Simulation summary

[GFN1-xTB (tight binding)] MoWS3Se (#156), +1.6% (0001) biaxial strain (remark: doubtful: it relaxed to a cell whose proportions differ from the given one's by over 8%): calculated band gap = 0.42 eV
[HSE06@PBE] LiOH (P4/nmm), +1% biaxial strain in the (001) plane: calculated band gap = 6.18 eV
[r2SCAN+D3(BJ)] In4Te2SeS (#156): calculated band gap = 0.42 eV
[hybrid DFT (HSE06)] AlBiGa2O6 (#8): calculated band gap = 3.16 eV
[hybrid DFT (HSE06)] Ga2AsSb (#25), +2.4% (100) biaxial strain: calculated band gap = 0.00 eV [measured: unstrained GaAs0.5Sb0.5 (alloy, F-43m): band gap 0.81 eV]
[HSE06@PBE] 4H-zinc(II) sulfide, initial symmetry P63mc, configuration 1: calculated band gap = 3.20 eV [measured: band gap 3.85 eV (4H)]
[optB88-vdW] Nb2Ta3C5 (#8), uniaxially strained by +1.5% along [001]: calculated band gap = 0.00 eV
[HSEsol] delafossite copper indium oxide (#166), +2.25% (11-20) biaxial strain: calculated band gap = 1.42 eV
[WC] Hf2SrBaO6 (#44), P = 5 GPa: calculated band gap = 3.98 eV
[DFT (r2SCAN)] Au3Cd2 (P-3m1): calculated band gap = 0.00 eV
[DFT-PBE] LaYScAlO6 (R3), +2.4% biaxial strain in the (10-10) plane: calculated band gap = 4.41 eV
[HSE06@PBE] AgAlO2 (silver aluminium oxide) (#160): calculated band gap = 2.34 eV [measured: AgAlO2 (β, cristobalite type): band gap 2.83 eV]
[r2SCANh] AlScGaInO6 (#8), uniaxially strained by +3% along [010]: calculated band gap = 3.90 eV
[WC] Pd4SiGe (P-6m2): calculated band gap = 0.00 eV
[DFT (LDA)] ZnNaAs (#129), +1.5% (001) biaxial strain: calculated band gap = 0.57 eV
[DFT-PBEsol] wurtzite cadmium(II) sulfide (#186), +1.5% (0001) biaxial strain: calculated band gap = 0.92 eV [measured: unstrained CdS (wurtzite, P63mc): band gap 2.42 eV (at Γ)]
[PBE0@PBE] ZnCd2Se3 (#119): calculated band gap = 2.16 eV [measured: ZnCd2Se3 (alloy, P63mc): band gap 1.99 eV (295 K, photoluminescence)]
[PW91] TaZrC2 (#166): calculated band gap = 0.00 eV
[rev-vdW-DF2] WTiCN (#160): calculated band gap = 0.00 eV
[GLLB-SC] Ca2ZnN2 (I4/mmm), +2.4% biaxial strain in the (001) plane, other dimensions held: calculated band gap = 2.40 eV [measured: unstrained Ca2ZnN2 (crystalline Ca2ZnN2, I4/mmm): band gap 1.6 eV (powder)]
[AM05] PdCoGeSi (P4mm): calculated band gap = 0.00 eV
[DFT (r2SCAN)] MoW (#25), +2.4% [010] uniaxial strain, lateral dimensions fixed: calculated band gap = 0.00 eV
[DFT-PBEsol] Cs2HgCl4 (caesium tetrachloromercurate) (#4), +0.8% (010) biaxial strain: calculated band gap = 2.91 eV
[GLLB-SC] InKBrI (#160), P = 1.5 GPa: calculated band gap = 4.27 eV
[SCAN] Al4CoLa (#51): calculated band gap = 0.00 eV
[GW (G0W0@PBE)] SnHfSSe3 (#156), (0001) biaxial strain, ε_∥ = +3%, ε_⊥ = 0: calculated band gap = 1.17 eV
[DFT (r2SCAN)] Mo3W2 (#12), uniaxially strained by +2% along [001]: calculated band gap = 0.00 eV
[DFT-PBE] PbO (plumbous oxide), ultrathin sheet: calculated band gap = 2.51 eV
[HSE06@PBE] Au3Rb3Sb2 (#166), uniaxially strained by -2.25% along [0001]: calculated band gap = 1.60 eV
[HSE06@PBE] MgTe (magnesium telluride) (#186): calculated band gap = 3.11 eV [measured: MgTe (phase not stated): band gap 3.6 eV]
[PBEsol+U] MgHfO3 (P4mm), on the lattice of MgTiO3: calculated band gap = 2.12 eV
[BLYP] Cu3Pt2Co3 (#115), uniaxially strained by +2.25% along [001]: calculated band gap = 0.00 eV